Simulation summary

Compound, Symmetry, Case, experimental value, Theory, Remark, V/N [Å³/atom]
ordered Sc0.5Ga0.5N, P4/mmm, (001)-plane biaxial strain: +4.5%, -, PET-OMat-S (machine-learned potential), -, 11.5
Ga3 Li1, Pm-3m, (111)-plane biaxial strain: -1.6%, -, PBE, -, 16.7
MgZn2O3, P3m1, +1.5% biaxial strain in the (10-10) plane, -, LDA, -, 11.7
Ge1 N1 V3, Cmcm, 10 GPa, -, PET-MAD-S 1.6 (machine-learned potential), -, 11.2
C1 Cr1 Ta1 W1, P3m1, -, -, PBE, -, 13.1
Bi2 O6 Pb1 Ru1, Pmm2, 12 GPa, -, r2SCAN, -, 13.9
Nb2 O6 Pb1 Sr1, P4/mmm, uniaxially strained by +2% along [001], -, PBE, -, 13.6
Ba2 La1 O6 Ru1, R-3, -, Ba2 La1 O6 Ru1 (P-1): volume = 15.59 Å³/atom (diffraction), MACE-MPA-0 (machine-learned potential), not the ground state, 16.1
ordered TiW0.5Mo0.5Te4, P-6m2, -, -, rev-vdW-DF2, -, 26.3
TiO2, Pnma, +1.5% biaxial strain in the (001) plane, "unstrained TiO2 (P42/mnm): volume = 10.39 Å³/atom (300 K, diffraction)", PBE, -, 17.1
hcp La, P63/mmc, (0001)-plane biaxial strain: -1.6%, unstrained La (Fm-3m): volume = 37.03 Å³/atom (diffraction), PET-OMat-S (machine-learned potential), -, 36.8
PtCu3, C2/m, -, -, PBEsol, -, 12.4